Calculated properties

| crystal | space group | method | remark | V/N [Å³ per atom] | observed |
|---|---|---|---|---|---|
| Ge3N2O3 | Cmcm | PBEsol | - | 10.7 | - |
| Ru3Al | Immm | PBEsol | - | 13.4 | - |
| O6ScSr2V | I4/m | PBE | - | 12.5 | - |
| Ti3N2 | R-3c | r2SCAN | - | 11.2 | - |
| ordered In0.75Ga0.25P | R3m | PET-OMat-S (machine-learned potential) | - | 25.0 | - |
| Al2Co | P-3m1 | MEAM (force field) | doubtful: it relaxed to a cell whose proportions differ from the given one's by over 8% | 13.9 | - |
| C2HfNb | R-3m | PET-OMAD-S (machine-learned potential) | - | 11.6 | - |
| Ga2AlAs3 | Imm2 | PET-OMat-S (machine-learned potential) | - | 23.7 | - |
| CdMg3Se6Zn2 | P3m1 | vdW-DF-cx | - | 25.6 | - |
| tetragonal tin monoxide | - | PBE+D3(BJ) | - | 17.5 | volume 18.13 Å³/atom (296 K, diffraction) |
| ordered GaAs0.75Sb0.25 | Pmm2 | PET-MAD-S 1.6 (machine-learned potential) | - | 24.2 | - |
| InAlN2 | P3m1 | PET-OMat-S (machine-learned potential) | - | 13.2 | - |